Calculated properties

PET-OMat-S (machine-learned potential) run on YAuSi (P-62m, #189) finished: lowest zone-center optical phonon frequency (negative if imaginary) = 46.96 1/cm
DFT-r2SCAN run on Hf2Pb (Cmcm, #63) finished: density of electronic states g(E) within roughly 0.2 eV on either side of the Fermi level = 0.752 states/eV per atom
PET-OMat-S (machine-learned potential) run on Li2CrOCl5 (Cm) finished: compression modulus = 17 GPa
DFT-PBEsol run on Hf4AgSnN2 (P-6m2) finished: density of electronic states g(E) within roughly 0.2 eV on either side of the Fermi level = 0.394 states/eV per atom, Hill-averaged shear modulus GH = 78.56 GPa, VRH-averaged elastic modulus E = 203.1 GPa, single-crystal elastic constant C11 = 265.5 GPa, single-crystal elastic constant C12 = 96.73 GPa, single-crystal elastic constant C13 = 121.0 GPa
DFT-PBEsol run on La2SeO5 (Aem2, #39), at 2 GPa finished: average volume per atom = 16 Å³/atom
DFT-PBEsol run on Fr2AsOF5 (I4mm, #107) finished: ε(0) = 6
DFT-PBEsol run on TiTaNiAu (P4mm) finished: heat of formation = -0.4 eV per atom
DFT-PBEsol run on RbZnAs (P-6m2) (remark: doubtful: the gap is so narrow that the bands may be inverted) finished: electron effective mass = 0.04 m₀
DFT-r2SCAN run on MoAl (Cmmm, #65) finished: average volume per atom = 15 Å³/atom
DFT-HSE06 run on Ni5GeAl (P4/mmm, #123) (remark: doubtful: it relaxed to a cell whose proportions differ from the given one's by over 8%) finished: lowest zone-center optical phonon frequency (negative if imaginary) = 95.71 1/cm
DFT-HSE06 run on Ca2Co2CSi (C2/m) finished: calculated Eg = 0.0 eV
DFT (LDA) run on YAg (P63/mmc, #194) finished: average volume per atom = 25 Å³/atom; vs expt.: YAg (Pm-3m): volume = 23.52 Å³/atom (diffraction)
DFT-r2SCAN run on KZn4P2As (P4/mmm) finished: heat of formation = -0.4 eV per atom
DFT-HSE06 run on Ga3AlAs4 (Cm) finished: calculated smallest direct gap = 1.131 eV; vs expt.: Ga0.75Al0.25As (alloy, F-43m): band gap = 1.81 eV (film, 300 K, direct, reflectivity)
SevenNet-0 (machine-learned potential) run on LaFCl2 (C2/c) finished: heat of formation = -3.1 eV per atom
DFT-r2SCAN run on CuRh2Al (Fm-3m, #225) finished: average volume per atom = 13 Å³/atom